Ga3MoTe5 in P312, hydrogen interstitial
functional: r2SCAN+rVV10, against HSE06's band edges
defect's donor level, below the conduction-band bottom: 0.76 eV
defect's acceptor level, above the valence-band top: 0.47 eV
defect's deepest level, from the nearer band edge: 0.47 eV
formation energy of interstitial H⁺ at the valence-band top: 1.23 eV

W4BeB4 in Cmcm
functional: r²SCAN
magnetic moment: 0.0 μB per atom

Bi6O8Te in R-3
functional: r²SCAN
formation energy: -1.1 eV per atom

Bi2SiO5 in Cmc21
functional: r²SCAN
bulk modulus: 75 GPa
lab value: Bi2SiO5 (monoclinic ferroelectric, Cc): bulk modulus = 69 GPa (300 K, high-pressure synchrotron powder XRD)

Ba7Pt5 in C2/m
functional: r²SCAN
density: 7.55 g/cm³
energy above competing phases: 35 meV/atom
cohesive energy: 4.33 eV/atom
states at Fermi level: 0.49 per eV per atom

Hg(HF)(OH)F in P21
functional: HSE
calculated least direct gap: 3.48 eV
calculated band gap with spin-orbit coupling: 3.37 eV

TlGa3(BO3)4 in P2/c
functional: HSE
calculated band gap: 4.4 eV

NiPt in R-3m
functional: r²SCAN
shear modulus: 104 GPa
Young's modulus: 269 GPa